Calculations on a sheet of GaSe (+0.5% uniaxial strain along a shortest lattice vector) with PW91 yield a strain-induced change in total energy of 0.098 meV/atom and an in-plane uniaxial stress (+ tensile, − compressive) of 0.326 N/m.

Calculations on zinc selenide (ZnSe) (space group P6$_3$mc) (on the lattice of ZnS) with DFT (r2SCAN) yield a theoretical lowest direct band-gap energy E$_{dir}$ of 2.639 eV. As measured, unstrained ZnSe (wurtzite, P63mc) has a band gap of 2.8 eV.

Calculations on sodium scandium tetrafluoride (NaScF$_4$) (space group R$\bar{3}$m) with DFT (PBE) yield an elastic modulus C$_{33}$ of 80.98 GPa, an elastic modulus C$_{44}$ of 33.12 GPa, a VRH Poisson's ratio of 0.294, a polycrystalline P-wave velocity of 5.628 km/s, a transverse acoustic velocity v$_T$ in polycrystalline form of 3.042 km/s and a Θ$_D$ (elastic) of 433.2 K.

Calculations on ZnO (space group P42/mnm) (at 1.5 GPa) with DFT (PBEsol) yield a V/N of 12 A^3/atom. Measurements on ZnO (P63mc) at ambient pressure find a volume of 11.90 Å³/atom (293 K, diffraction).

Calculations on beta-GaInO$_3$ (+1.6% biaxial strain in the (001) plane, other dimensions held) with DFT (PBEsol) yield a strain-induced change in total energy of 5.951 meV/atom and an avg. in-plane stress (+ = tension) of 5.063 GPa.

Calculations on ZrMoCu6 (space group Pmm2) with DFT (PBEsol) yield an electronic DOS in a window of about ±0.2 eV centered on the Fermi energy of 0.433 states/eV per atom.

Calculations on ordered Si$_{0.5}$Ge$_{0.125}$Sn$_{0.375}$ (space group P2) (-3% biaxial strain in the (001) plane) with r2SCAN+rVV10 yield an electronic DOS in a window of about ±0.2 eV centered on the Fermi energy of 0.027 states/eV per atom.

With DFT (PBEsol), we obtain for SiGe$_2$N$_4$ (space group P2$_1$/m) a lattice constant a of 7.913 Å, a lattice parameter b of 3.035 Å, a unit-cell parameter c of 7.944 Å, a density ρ of 4.588 g/cm3, an average distance from each atom to its closest neighbor of 1.784 Å and a lattice angle β of the conventional cell of 119.5 degrees.

With GFN1-xTB (tight binding), we obtain for AlB$_5$P$_6$ (space group Cm) an electron band mass of 0.17 m_0.

Calculations on ZnCdC$_4$N$_4$S$_4$ (space group I$\bar{4}$) (+2.4% uniaxial strain along [001], other dimensions held) with HSE06@PBE yield a theoretical lowest direct band-gap energy E$_{dir}$ of 5.002 eV.

With DFT (PBEsol), we obtain for GeMgO<sub>6</sub>Ti<sub>2</sub> (space group R3, No. 146) (+3% biaxial strain in the (11-20) plane, other dimensions held) an electron band mass of 1.82 m_0.

Calculations on Al$_2$GaScO$_6$ (space group P$\bar{3}$m1) with DFT (PBE) (remark: without LO-TO splitting) yield a highest Γ-point phonon frequency of 731 cm^-1.

Calculations on ordered GaTe$_{0.25}$Se$_{0.75}$ (space group P3m1) with HSE06@PBE yield a theoretical band gap of 1.1 eV.

With DFT (PBEsol), we obtain for ordered Cd$_{0.75}$Zn$_{0.25}$S (space group Pm) (on the lattice of Cd3ZnSe4) a theoretical band gap of 0.9 eV.

Calculations on HfZr$_5$CN$_5$ (space group P3m1) with PET-OMAD-S (machine-learned potential) yield a V/N of 12 A^3/atom.

With DFT (r2SCAN), we obtain for CV$_2$ (space group P$\bar{3}$m1) a lowest ω$_{opt}$(Γ) (< 0 if imaginary) of 218.3 cm^-1.